{"compound": "C₄H₈Cl₂N₈Zn", "space_group": "P2₁/c", "system": "pressurized to 1.5 GPa", "experiment": "C4H8Cl2N8Zn (P21/c) at ambient pressure: volume 12.12 Å³/atom (293 K, diffraction)", "method": "rVV10", "volume per atom [Å³/atom]": 10.7}
{"compound": "ZnSnEu₃Te₅", "space_group": "R3m", "system": "pressurized to 2 GPa", "method": "PET-OMat-S (machine-learned potential)", "volume per atom [Å³/atom]": 31.2}
{"compound": "Sc₄As₂Se₃", "space_group": "C2/m", "system": "+3% [010] uniaxial strain", "method": "r2SCAN meta-GGA", "volume per atom [Å³/atom]": 23.7}
{"compound": "Sc₂Sr₂O₅", "space_group": "P4/mmm", "method": "SevenNet-l3i5+D3(BJ) (machine-learned potential)", "volume per atom [Å³/atom]": 14.5}
{"compound": "Ni₂Ca₂O₅", "space_group": "P4/mmm", "method": "r2SCAN meta-GGA", "volume per atom [Å³/atom]": 11.0}
{"compound": "Zr₂HfS₅Te", "space_group": "P1", "system": "P1-ordered, unlike-pair fraction 67%", "method": "r²SCAN+D3(BJ)", "volume per atom [Å³/atom]": 24.5}
{"compound": "TlNbF8", "space_group": "Amm2", "method": "DFT (PBEsol)", "volume per atom [Å³/atom]": 13.7}
{"compound": "CoNiCu2", "space_group": "P-6m2", "method": "SevenNet-l3i5 (machine-learned potential)", "volume per atom [Å³/atom]": 11.4}
{"compound": "molybdenum(III) chloride", "space_group": "Pm3̄m", "experiment": "MoCl3 (C2/c): volume 22.32 Å³/atom (diffraction)", "method": "AM05", "volume per atom [Å³/atom]": 26.2}
{"compound": "Cd2ZnS2Te", "space_group": "P3m1", "system": "-1.5% uniaxial strain along [1-100]", "method": "Stillinger-Weber (force field)", "volume per atom [Å³/atom]": 25.6}
{"compound": "Fe3PtPd2Ni2", "space_group": "Amm2", "system": "-1% biaxial strain in the (010) plane", "method": "EAM (force field)", "volume per atom [Å³/atom]": 12.6}
{"compound": "CsZnCdBO3Cl2", "space_group": "R3", "system": "at 0.5 GPa", "method": "HSE06 hybrid DFT", "volume per atom [Å³/atom]": 24.8}
{"compound": "MnMg₂PN₄", "space_group": "Fmm2", "method": "HISS", "volume per atom [Å³/atom]": 11.0}
{"compound": "Ni₂ZrSi₃", "space_group": "I4/mmm", "method": "optPBE-vdW", "volume per atom [Å³/atom]": 14.4}
{"compound": "AgCuCdSiTe4", "space_group": "I-4", "system": "+0.8% biaxial strain in the (001) plane", "method": "PET-OMat-S (machine-learned potential)", "volume per atom [Å³/atom]": 30.6}
{"compound": "Fe3Co3Pd2", "space_group": "P4mm", "system": "at 6 GPa", "method": "DFT (PBEsol)", "volume per atom [Å³/atom]": 11.6}